LDA predicts that monoclinic ZrO2 (space group P21/c) ((001) biaxial strain, ε = +0.75%) has a volume of 11.4 Å³ per atom. In the lab, unstrained ZrO2 (P21/c) shows a volume of 11.70 Å³/atom (diffraction).
r²SCAN predicts that orthorhombic TiCoNi2Al2 (space group Amm2) (under 4 GPa) has a volume of 12.1 Å³ per atom.
rSCAN predicts that trigonal TiGeSi2O8 (space group P3m1) (under 10 GPa) has a volume of 18.1 Å³ per atom.
PET-MAD-S 1.6 (machine-learned potential) gives tetragonal ZrNbN2 (space group P4/mmm) (uniaxial strain ∥ [100]: -0.75%) a volume of 11.5 Å³ per atom.
r2SCAN+rVV10 gives tetragonal CaSe2 (space group I4/mmm) (uniaxial strain ∥ [001]: +1%) a volume of 26.7 Å³ per atom.
PET-OMAD-S+D3(BJ) (machine-learned potential) predicts that orthorhombic In5Al2SbAs6 (space group Imm2) has a volume of 26.6 Å³ per atom.
LAK gives rhombohedral ScInN2 (space group R-3m) ((0001) biaxial strain, ε = +2%) a volume of 12.7 Å³ per atom.
PBE predicts that SnPb2S3 (space group Immm) has a volume of 26.5 Å³ per atom.
AM05 predicts that tetragonal CsPbBr2Cl (space group P4/mmm) has a volume of 39.4 Å³ per atom.
PBE gives InGaO3 (space group Cm) (-2.4% uniaxial strain along [010]) a volume of 12.5 Å³ per atom. Experiment gives unstrained InGaO3 (P63/mmc) a volume of 11.42 Å³/atom (diffraction).
PET-MAD-S 1.6 (machine-learned potential) predicts that SnSi5 (space group C2/m) (-1.5% biaxial strain in the (100) plane) has a volume of 21.9 Å³ per atom.
PBE predicts that tetragonal K2SrGeI6 (space group P4/mmm) (under 1.5 GPa) has a volume of 44.4 Å³ per atom.
SevenNet-l3i5+D3(BJ) (machine-learned potential) gives monoclinic LiBeN (space group P21/c) a volume of 8.2 Å³ per atom. When it is measured, the volume is 8.58 Å³/atom (diffraction).
r2SCAN+D3(BJ) predicts that rhombohedral InBN2 (space group R3) (under 2.5 GPa) has a volume of 11.9 Å³ per atom.
PBEsol predicts that Ti2HfCN2 (space group P3m1) (-1.5% biaxial strain in the (11-20) plane) has a volume of 10.0 Å³ per atom.
r²SCAN predicts that trigonal Zr2MoN3 (space group P-3m1) has a volume of 11.4 Å³ per atom.
PBE predicts that monoclinic Hf3Ti5Si8 (space group Pm) has a volume of 15.9 Å³ per atom.
PBE gives tetragonal YInN2 (space group P4/nmm) (uniaxial strain ∥ [110]: +1.6%) a volume of 14.1 Å³ per atom.
r2SCAN+rVV10 gives NbWSe3Te (space group P3m1) (-1.5% biaxial strain in the (0001) plane) a volume of 22.1 Å³ per atom.
optB88-vdW predicts that Ba3GeS4 (space group Pm-3m) has a volume of 31.2 Å³ per atom.
PBEsol gives MgZn2S3 (space group P3m1) a volume of 20.3 Å³ per atom.
Stillinger-Weber (force field) predicts that tetragonal CdZnTe2 (space group I-42d) has a volume of 31.1 Å³ per atom.
rigid-ion Morse (force field) gives tetragonal ScAlO3 (space group I4/mcm) (under 3 GPa) a volume of 9.7 Å³ per atom. In experiments on ScAlO3 (Pnma) at ambient pressure, the volume is 9.30 Å³/atom (283 K, diffraction).
GFN1-xTB (tight binding) predicts that cubic TaSi3Ge4 (space group P-43m) has a volume of 22.9 Å³ per atom.
r²SCAN gives monoclinic GeSi3O8 (space group C2/m) ((100) biaxial strain, ε = +2%) a volume of 8.3 Å³ per atom.
r²SCAN predicts that CaC2-type LaC2 has a volume of 17.1 Å³ per atom. Measurements on it find a volume of 16.95 Å³/atom (diffraction).
PBEsol predicts that orthorhombic CrNbO4 (space group Cmmm) has a volume of 10.6 Å³ per atom.
r²SCAN predicts that tetragonal Sn2SbTaO6 (space group P4/mmm) (under 8 GPa) has a volume of 13.3 Å³ per atom.
PBE gives trigonal BaHfS3 (space group P3m1) a volume of 25.7 Å³ per atom.
PBEsol predicts that calcite-type GaBO3 has a volume of 8.6 Å³ per atom. Measurements on it find a volume of 8.53 Å³/atom (100 K, diffraction).
PBEsol predicts that monoclinic Ga2Al2GeO8 (space group Cm) (uniaxial strain ∥ [001]: -1%) has a volume of 10.4 Å³ per atom.
r²SCAN gives CrTiN2 (space group P4/mmm) (+1.2% uniaxial strain along [001]) a volume of 9.4 Å³ per atom.